Simulation summary

AgFeS2 (I-4); HISS; calculated electronic band gap 2.55 eV; vs measured: AgFeS2 (I-42d): band gap 0.88 eV (nanostructure, optical measurements on nanowire ensembles)